Computed values

Mn<sub>3</sub>Co [Fm-3m] | DFT (r2SCAN) | volume 13 Å³/atom
HfSe<sub>3</sub> [P2<sub>1</sub>/m], substitutional indium on the selenium site (site 2 of 3), on 1 of 24 sublattice sites | HSE06+D3(BJ) (remark: doubtful: it includes the strain energy of another functional's geometry) | substitution energy 0.8 eV
CuAgCdSnSe<sub>4</sub> [C2] | PET-OMat-S (machine-learned potential) | volume 27 Å³/atom
Fe6ZrGe4 [R-3m], (0001) surface, 13.1 Å film | DFT-PBEsol (remark: not the ground state) | density of states within about 0.2 eV of the Fermi level 0.969 states/eV per atom | spin polarisation near the Fermi level -23.39 % | largest spin moment on one atom 2.081 μB
SiC [R3m], two-dimensional (2D) nanosheet, layer count 2 | HISS | calculated band gap 3.2 eV; vs experiment: bulk SiC (4H polytype, P63mc): band gap 3.26 eV
La<sub>2</sub>Ni<sub>3</sub>AuAs<sub>4</sub> [P-4m2] | rSCAN | density of states within about 0.4 eV of the Fermi level 0.438 states/eV per atom
UAsTe [P4/nmm] | DFT (r2SCAN) | net moment 0.8 μB/atom; vs experiment: UAsTe (I4/mmm): saturation moment per atom 0.43 μB (magnetization)
CsRbCdPb [Ama2] | DFT-PBEsol | energy of mixing from Cs2CdPb and Rb2CdPb in the Cmcm structure 1.926 meV/atom
anti-bixbyite Mg<sub>3</sub>N<sub>2</sub>, substitutional platinum on the magnesium site, on 1 of 24 sublattice sites | r²SCAN+D3(BJ) | substitution energy 4.0 eV
Cu5Ge [Cmmm] | DFT-PBEsol (remark: without LO-TO splitting) | top optical phonon 237 cm-1
CoAuSn6 [R-3], (10-10) surface, 9.1 Å film | HSEsol (remark: doubtful) | density of states within about 0.2 eV of the Fermi level 0.340 states/eV per atom
MgRhGa [P31m] | GAM | density of states within about 0.4 eV of the Fermi level 0.408 states/eV per atom
Hf<sub>6</sub>VAs<sub>2</sub> [P31m] | PBEsol+DMFT | largest lasting moment of a d shell in the paramagnet 0.219 μB | largest instantaneous moment of a d shell 1.877 μB
In<sub>3</sub>Al<sub>6</sub>BC<sub>2</sub> [C2/m] | DFT-PBEsol (remark: doubtful: the cell and its end members may not have kept one structure) | energy of mixing from InAl2C and InAl2B in the R-3m structure 5.494 meV/atom
ordered GaTe0.25Se0.25S0.5 [Pm] | HSE06+D3 | calculated smallest direct gap 1.905 eV
MgSnSi<sub>2</sub>O<sub>6</sub> [R3], two-dimensional (2D) nanosheet, layer count 3 | rev-vdW-DF2 | cleavage energy 0.3 J/m2
Ta2Si [I4/mcm], Fe substituting for Si, 1 in 8 | vdW-DF3-opt2 | density of states within about 0.4 eV of the Fermi level 0.597 states/eV per atom
hexagonal delafossite ScCuO<sub>2</sub>, substitutional silicon on the oxygen site, 6.25% Si doping | DFT-PBEsol | calculated widest gap near the Fermi level 0.974 eV | calculated gap between filled and empty levels 0.017 eV; vs experiment: undoped ScCuO2 (phase not stated): band gap 3.5 eV
Li<sub>2</sub>MnBr<sub>5</sub> [Cm], substitutional germanium on the manganese site, on 1 of 4 sublattice sites | DFT (r2SCAN) (remark: doubtful: the moment doesn't fit the electron count, so bands are partly filled on this k-mesh) | net spin moment of the cell 4.333 μB | largest spin moment on one atom 4.138 μB
ZrMnRh<sub>2</sub> [Fm-3m] | hybrid DFT (HSE06) | density of states within about 0.2 eV of the Fermi level 0.233 states/eV per atom | spin polarisation near the Fermi level 33.34 % | largest spin moment on one atom 4.367 μB
HfCu<sub>2</sub>Al [P6<sub>3</sub>/mmc], substitutional tin on the aluminum site, on 1 of 8 sublattice sites | DFT (r2SCAN) | lattice constant a 4.190 Å | lattice constant c 7.970 Å | mean distance from the doped site to its 6 nearest neighbours 2.613 Å | change in volume per atom 1.271 %
TiNi3 [I4/mmm], (100) surface, 7.1 Å film | DFT (r2SCAN) | mean distance to the nearest neighbour 2.456 Å | distance between the film's outermost nuclei 5.303 Å | shortest distance between two atoms 2.439 Å
MgRuCoGe(110) surface [F-43m], 14.6 Å thin film | DFT-PBEsol | work function 4.3 eV
Sn<sub>8</sub>As<sub>6</sub>SeS [Immm] | DFT-PBEsol | bulk modulus 69 GPa
GaAlN<sub>2</sub> [Cm], neutral nitrogen vacancy (site 3 of 6), 36 atoms per supercell | DFT (r2SCAN) (remark: doubtful: two programs disagree under PBEsol) | net spin moment of the cell 0.999 μB
ZrIr<sub>2</sub>Pd [P4/mmm], substitutional tungsten on the zirconium site, on 1 of 8 sublattice sites | PET-OMat-S (machine-learned potential) | substitution energy 2.0 eV
In<sub>3</sub>GaPAs<sub>3</sub>(11-20) surface [P3m1], 10.5 Å thin film | DFT (LDA) | electron affinity 4.4 eV
Sc<sub>5</sub>CuS<sub>8</sub> [F-43m], neutral scandium vacancy (4-fold site), 28-atom cell, chemical potentials of the pure elements | DFT (LDA) (remark: doubtful: it includes the strain energy of another functional's geometry) | defect formation energy 7.2 eV
α-La<sub>2</sub>W<sub>2</sub>O<sub>9</sub>, substitutional bismuth on the tungsten site (5-fold site), on 1 of 4 sublattice sites | DFT-PBEsol | net spin moment of the cell 1 μB | largest spin moment on one atom 0.362 μB
chalcopyrite AgInTe<sub>2</sub> | optB88-vdW | calculated gap between filled and empty levels 0.034 eV
Ti<sub>2</sub>CrZn(110) surface [P4/mmm], 8.7 Å thin film | TM | work function 4.6 eV
IrCo [P-6m2], (11-20) surface, 7.9 Å film | DFT (r2SCAN) | mean distance to the nearest neighbour 2.520 Å | distance between the film's outermost nuclei 6.524 Å | shortest distance between two atoms 2.482 Å